DFT results

compound; symmetry; case; theory; remark; result; measured
In2GaAl3N6; Cm; Sn substituting for Al (site 1 of 3), 1 in 9; PBE; -; substitution energy E_sub 4.17 eV; -
K2CaC2O6; R-3m; neutral K vacancy, 33-atom cell, from the pure elements; PBE+D4; doubtful: it includes the strain energy of another functional's geometry; ΔEf 3.89 eV; -
HfGeO4 (100) surface; Cmmm, #65; film thickness 12.9 Å; r²SCAN; -; electron affinity χ 6.49 eV; -
TaW2; Fmmm; Nb substituting for W, under -1.2% of biaxial strain in the (001) plane ({110} on the underlying cubic axes), 6.25% Nb; r²SCAN; -; density of electronic states g(E) within roughly 0.4 eV on either side of the Fermi level 0.511 states/eV per atom; -
In2BrI; Amm2; (010) surface, 9.3 Å film; WC; -; electron affinity χ 3.65 eV; -
ordered Si0.5Ge0.25Sn0.25 (11-20) surface; P3m1, #156; 8.1 Å film with H-terminated surfaces; PBE; -; IP 4.66 eV; -
NiCoRu (010) surface; P21/m, #11; film thickness 5.1 Å; vdW-DF; doubtful: it includes the strain energy of another functional's geometry; surface energy γ 2.46 J/m2; -
W2Zr2C3; R3m, #160; -; WC; -; density of electronic states g(E) within roughly 0.4 eV on either side of the Fermi level 0.379 states/eV per atom; -
Pt2Mo-type Ni2V (100) surface; Immm, #71; film thickness 6.2 Å; r²SCAN; -; surface energy γ 2.88 J/m2; -
chalcopyrite SnZnSb2 (110) surface; -; film thickness 4.4 Å; AM05; -; IP 4.70 eV; -
ordered Ba0.5Sr0.5TiO3; P4/mmm, #123; -; LDA; -; "unit-cell parameter a 5.524 Å; c-axis lattice parameter 3.900 Å; calculated density 5.813 g/cc; ⟨dNN⟩ 2.111 Å; avg. distance from Ti to its 6 NNs 1.952 Å"; -
Sc4O3Se3; R32, #155; -; PBE; -; theoretical band gap Eg 0.59 eV; -
hexagonal close-packed La (10-10) surface; -; film thickness 15.9 Å; revPBE+D3(BJ); doubtful: it includes the strain energy of another functional's geometry; surface energy γ 1.13 J/m2; -
NbTa6C7; R-3m, #166; -; SevenNet-0 (machine-learned potential); -; formation enthalpy -0.62 eV/atom; -
ZrHfO3Te; -; two-dimensional (2D) nanosheet; HSE06@PBE; doubtful; electron affinity χ 3.58 eV; -
Tl3AsSe2S; Cm, #8; neutral Se vacancy, cell size N_atoms = 28; PBE; -; "theoretical width of the largest electronic gap close to EF 0.506 eV; theoretical HOMO-LUMO gap 0.504 eV"; -
GaAgSeTe (010) surface; Cc, #9; film thickness 8.6 Å; vdW-DF-cx; doubtful: it includes the strain energy of another functional's geometry; surface energy γ 0.41 J/m2; -
BiNaF6 (001) surface; Fm-3m, #225; film thickness 8.6 Å; HSE06@PBE; -; theoretical minimum vertical band gap 5.412 eV; -
Ge2PbC3; P3m1, #156; Al-on-Pb substitution, 1/4 substitution; PBEsol; -; "unit-cell parameter a 2.941 Å; c-axis lattice parameter 11.10 Å; mean nearest-neighbor distance dNN of the dopant site 2.015 Å; lattice volume change on a per-atom basis -2.469 %"; -
Cs; -; (110) thin film, ~8 Å thick; PBE+SOC; -; density of electronic states g(E) within roughly 0.2 eV on either side of the Fermi level 0.847 states/eV per atom; -
ordered GeS0.4Te0.6; Cm, #8; -; PBEsol; -; direction-averaged hole mass mh (harmonic mean) 0.073 m0; -
AlB2-type Al2Th; -; -; SevenNet-l3i5 (machine-learned potential); -; average volume per atom 23.4 Å³/atom; volume = 23.13 Å³/atom (diffraction)
KTl2Li3I3Br3; Cm; -; PET-MAD-S 1.6 (machine-learned potential); -; average volume per atom 31.1 Å³/atom; -
Nb3Au2; I4/mmm; (001) surface, 22.7 Å film; PBEsol; -; "⟨dNN⟩ 2.819 Å; separation of the film's two opposite outermost atomic planes 21.15 Å; separation of the closest pair of atoms 2.808 Å"; -